Calculated properties

formula  symmetry  case  method  remark  result  experiment
As₄I₃P₃  -  2D slab  PBEsol  doubtful  ionization potential 5.12 eV  -
Au₂Sc  -  thin (001)-oriented layer, thickness ~13 Å, Ag replacing the outermost Au atoms  PBEsol+SOC  -  work function 4.41 eV  -
orthorhombic GeNiPdSi  Pmn2₁  -  PBE  -  volume 14.5 Å³ per atom  -
tetragonal ordered GaP₀.₄As₀.₄Sb₀.₂  I-4m2  (100) surface, film thickness 8.0 Å  PBEsol  -  theoretical band gap 0.54 eV  -
orthorhombic ordered Hf₀.₂Ti₀.₈N  Immm  -  PET-MAD-S 1.6 (machine-learned potential)  -  lowest optical phonon at the zone centre (negative if imaginary) 131.7 cm⁻¹  -
monoclinic PbS₂Sn  C2/m  (100) surface, film thickness 20.6 Å  PBEsol  -  electron affinity 3.83 eV  -
tetragonal CaP₂Pd₂  I4/mmm  (100) surface, film thickness 8.2 Å  PBEsol  -  surface energy 1.09 J/m²  -
orthorhombic strontium zirconium oxide (SrZrO₃)  Pnma  (001) surface, film thickness 8.6 Å  r²SCAN+rVV10  -  ionization potential 6.07 eV  -
hexagonal MoSe₄Ta  P-6m2  S_Se (next to 3 Mo), on 1 of 16 sublattice sites  PBE+D3(BJ)  -  density of states within about 0.4 eV of the Fermi level 0.364 states/eV per atom  -
rhombohedral titanium sesquioxide (Ti₂O₃)  R-3c  (0001) surface, film thickness 4.6 Å  PET-OMat-S (machine-learned potential)  -  surface energy 1.09 J/m²  -
monoclinic ordered Hf₀.₅Zr₃.₅CN₃  Pm  -  r2SCAN  -  density 7.829 g/cm³; mean distance to the nearest neighbour 2.281 Å; lattice constant a 5.653 Å; lattice constant b 3.262 Å; lattice constant c 10.81 Å; β of the conventional cell 100.1 °  -
fct iron platinum  -  -  PBEsol  -  density of states within about 0.2 eV of the Fermi level 0.647 states/eV per atom; mean Fermi velocity 5.147 10⁵ m/s; spin polarisation near the Fermi level -34.87 %; largest spin moment on one atom 2.855 μB  ordered moment = 2.8 μB (for Fe, by neutron diffraction, on a bulk sample)
cubic ReSTe  F-43m  (001) surface, film thickness 5.1 Å  BLYP  doubtful: it includes the strain energy of another functional's geometry  surface energy 0.27 J/m²  -
trigonal ordered Hf₀.₅Zr₀.₅SSe  P3m1  +2.4% biaxial strain in the (0001) plane  HSE06  -  theoretical widest gap near the Fermi level 1.270 eV; theoretical gap between filled and empty levels 1.270 eV  -
rhombohedral titanium ditelluride (TiTe₂)  R3m  -  rev-vdW-DF2  -  lattice constant a 3.741 Å; lattice constant c 20.07 Å; density 6.206 g/cm³; mean distance to the nearest neighbour 2.787 Å; mean spacing of the layers 6.689 Å  TiTe2 (CdI2 type, P-3m1): density = 6.26 g/cm³ (X-ray diffraction)
tetragonal Cl₅IK₂Re  I4mm  -  RPBE  doubtful: it includes the strain energy of another functional's geometry  energy of mixing from K2ReI6 and K2ReCl6 in the Fm-3m structure 15.06 meV/atom  -
L12 MnPt₃  -  (111) surface, film thickness 11.2 Å  r2SCAN  doubtful: it includes the strain energy of another functional's geometry  surface energy 1.77 J/m²  -
trigonal ordered Mg₀.₅Zn₀.₅Se  P3m1  -  HSE06@PBE  -  theoretical band gap 2.64 eV  -
tetragonal ordered Cd₀.₅Hg₀.₅Se  P-4m2  Cu_Hg, +0.5% biaxial strain in the (001) plane, 1/8 doping  PBE  -  lattice constant a 4.435 Å; lattice constant c 6.028 Å; mean distance from the doped site to its 4 nearest neighbours 2.448 Å; change in volume per atom -2.081 %  -
orthorhombic O₆Pb₂TaY  Amm2  -  PBE  -  mean electron effective mass 0.45 electron masses  -
hexagonal MoO₄Ta  P-6m2  -  rev-vdW-DF2  doubtful  density of states within about 0.4 eV of the Fermi level 0.343 states/eV per atom  -
orthorhombic ordered CeSi₀.₅Ge₀.₅  Pmn2₁  -  LDA  -  lattice constant a 3.863 Å; lattice constant b 8.155 Å; lattice constant c 5.682 Å; density 7.068 g/cm³; mean distance to the nearest neighbour 2.751 Å; shortest distance between two atoms 2.525 Å  -
cubic ordered Si₀.₃₇₅Ge₀.₆₂₅  P-43m  V_Ge[0] (next to 4 Ge), silicon-rich, 32 atoms/cell  r2SCAN  -  formation energy 3.22 eV  -
PbSb2O6-type calcium metaantimonate  -  Ge_Sb, on 1 of 16 sublattice sites  revPBE+D3(BJ)  -  net spin moment of the cell 1 μB; largest spin moment on one atom 0.150 μB  -